MoPO4 (Cmcm) by r2SCAN+U -> bulk modulus 117 GPa
CuCl2 (C2/c) by DFT (r2SCAN) (remark: the magnetic order is undecided) -> largest atomic moment 0.58 μB, magnetisation 0.00 T, lead of parallel spins over the best other order 0.0 meV per magnetic atom; vs lab value: CuCl2 (monoclinic layered, C2/m): ordered moment = 0.5 μB (for Cu, 2 K, neutron powder diffraction)
CrO2F2 (Fdd2), compare: mixture by RPBE -> volume in RPBE 26.69 Å³ per atom, formation energy in RPBE -1.972 eV per atom; vs lab value: CrO2F2 (P21/c): volume = 12.49 Å³/atom (153 K, diffraction)
Zr3Ru3As4 (I-43d) by DFT (r2SCAN) -> magnetic moment 0.00 μB per atom
ErTmPdPt (F-43m) by DFT-PBE -> formation energy -1.11 eV per atom
CuCoSc2O6 (R3) by r2SCAN+rVV10 -> largest atomic moment 0.87 μB, magnetisation 0.23 T, lead of parallel spins over the best other order 87 meV per magnetic atom
MgGe2F6 (C2/c) by DFT (r2SCAN) -> bulk modulus 12 GPa
Mg2HgTl (P63/mmc) by DFT (r2SCAN) -> volume 23.2 Å³ per atom
ErPdPt2 (P4/mmm), species: O2, start: crystal by DFT-PBE -> energy given off on taking up O2 7.11 eV per molecule, mass that the first step takes up as O2 1.2 %
Rb2InAlH4 (Pmma) by a fit to the RPA's screening (on r2SCAN's bands) -> inverse range of the screening 1.04 Å⁻¹
wolframite-type MnMoO4 (P2/c) by r2SCAN+U -> largest atomic moment 4.11 μB, magnetisation 0.00 T, lead of parallel spins over the best other order -6.5 meV per magnetic atom
LuPd2Ga (Fm-3m) by DFT-PBE -> magnetic moment 0.00 μB per atom
Li2MnH4 (Fd-3m) by DFT (r2SCAN) -> computed band gap 2.55 eV
ThTaO3(BO3) (Cmcm) by DFT (r2SCAN) -> density 7.25 g/cm³, energy above competing phases 117 meV/atom, cohesive energy 7.36 eV/atom
Cs2HgCl4 (I4/mmm) by DFT (r2SCAN) -> formation energy -1.68 eV per atom
tetragonal CsAuI3 perovskite (I4/mmm) by r2SCAN+rVV10 -> magnetic moment 0.00 μB per atom
Cs4RbBr5 (P4/mmm) by HSEsol -> magnetic moment 0.00 μB per atom
AuCl (Cmcm) by r2SCAN+rVV10 -> magnetic moment 0.00 μB per atom
VMoN2 (P-6m2) by DFT-PBE -> shear modulus 223 GPa, Young's modulus 549 GPa
LaMn2GeSi (I4mm) by DFT (r2SCAN) -> largest atomic moment 3.60 μB, magnetisation 0.00 T, size of the spin polarisation at Fermi level 0.0 %, lead of parallel spins over the best other order -119 meV per magnetic atom
NiRhAl4 (R-3m) by DFT-PBE -> density 4.64 g/cm³, energy above competing phases 128 meV/atom, cohesive energy 4.59 eV/atom, states at Fermi level 0.47 per eV per atom
Rb2CoF6 (Fm-3m), element: Co by PBEsol+U+V -> mean U by linear response 6.31 eV, mean V to the ligands by linear response 1.43 eV, d share of the valence-band top by PBEsol+U+V 9 %
CaCoC2H (Amm2) by DFT (r2SCAN) -> formation energy -0.16 eV per atom
BaCu2Te2 (I4/mmm), no spin by DFT (r2SCAN) -> volume 25.9 Å³ per atom
α-Mg3Bi2 (P-3m1) by HSE06 with spin-orbit coupling -> band gap by HSE06 with spin-orbit coupling 0.00 eV, inversion energy by HSE06 (negative if inverted) -0.17 eV
MgPdF6 (P-1) by r2SCAN+rVV10 -> magnetic moment 0.00 μB per atom
AuInTe2 (Ibam) by DFT-PBEsol -> computed least direct gap 0.40 eV
SrPuF6 (Fm-3m) by DFT (r2SCAN) (remark: the magnetic order is undecided) -> magnetic moment 0.50 μB per atom
Cs2MnV2O6Br2 (Cmm2) by r2SCAN+U -> magnetic moment 0.00 μB per atom
K2LiFe3Se4 (C2/c) by DFT (r2SCAN) -> density 4.23 g/cm³, energy above competing phases 43 meV/atom, cohesive energy 3.61 eV/atom
Zr2Ni2Sn (P4/mbm) by DFT (r2SCAN) -> shear modulus 67 GPa, Young's modulus 174 GPa
BaCuScS3 (Cmcm) by hybrid DFT (HSE06) -> computed band gap 1.75 eV; vs lab value: band gap = 2.06 eV (powder, diffuse reflection spectroscopy)